Simulation summary

AlB3N2Sb2 (No. 25) | PBEsol (remark: doubtful: it includes the strain energy of another functional's geometry) | formation enthalpy: 0.24 eV atom⁻¹
NbCuCoAg (No. 47) | PBEsol | volume per atom: 13.9 Å^3/atom
In4TeSe2S (No. 160) | r2SCAN | directionally averaged hole effective mass (harmonic mean): 0.174 m0
Fe3Pt2Ni3 (No. 99) | PBEsol | formation enthalpy: -0.12 eV atom⁻¹
SiGe9 (No. 44), -1.5% equibiaxial strain in (100), other strain components zero | SevenNet-l3i5 (machine-learned potential) | E(ε) − E(0): 5.212 meV atom⁻¹ | ⟨σ_∥⟩ (tension positive): -2.485 GPa
Nd12Fe2Cd2In (I4/mmm) | PBE | lattice constant a: 9.821 angstrom | c: 10.56 angstrom
Sr3Au2 (No. 148) | PBE | lattice constant a: 9.721 angstrom | c: 18.62 angstrom | density ρ: 6.440 g/cc | nearest-neighbor distance averaged over all atoms: 3.231 angstrom | minimum first-shell coordination distance d_min of Au: 3.224 angstrom | maximum first-shell bond length around gold: 3.656 angstrom; vs experiment: a = 9.604, c = 18.36 Å (diffraction)
Ge2N2O (No. 36), ε_biax = -1% in the (010) plane | PET-OMat-S (machine-learned potential) | E(ε) − E(0): 1.874 meV atom⁻¹ | ⟨σ_∥⟩ (tension positive): -2.125 GPa
Ba2ZrSnO6 (Fm-3m), +1% biaxial strain in the (001) plane | PBE | density ρ: 6.378 g/cc | nearest-neighbor distance averaged over all atoms: 2.282 angstrom | minimum first-shell coordination distance d_min of Zr: 2.097 angstrom | maximum first-shell bond length around zirconium: 2.126 angstrom | ε_zz (z normal to the (001) plane): -0.605 %
HfTiSi2 (No. 26), -3% strain applied along the [010] axis | MACE-MPA-0 (machine-learned potential) | E(ε) − E(0): 12.86 meV atom⁻¹ | axial stress under uniaxial loading (tensile positive): -8.593 GPa
Sn3SiO8 (Cmmm) | PBEsol | density ρ: 6.456 g/cc | nearest-neighbor distance averaged over all atoms: 1.912 angstrom | lattice constant a: 6.526 angstrom | b lattice parameter: 6.542 angstrom | c: 6.171 angstrom
SnPtSSe3 (No. 156) | PBEsol | D(E) averaged from about 0.2 eV below to about 0.2 eV above E_F: 0.152 states/eV per atom
InAlN2 (No. 26), ε_biax = +2.4% in the (001) plane | r2SCAN | E(ε) − E(0): 15.11 meV atom⁻¹ | ⟨σ_∥⟩ (tension positive): 7.771 GPa
InNa3S2 (No. 47) | PBEsol | volume per atom: 27.3 Å^3/atom
ZnCd3S4 (Cm) | PBEsol | formation enthalpy: -0.67 eV atom⁻¹
LiMnRhO4 (No. 74), +1% strain applied along the [100] axis | PBEsol | maximum first-shell bond length around manganese: 1.927 angstrom | average transverse strain: -0.296 %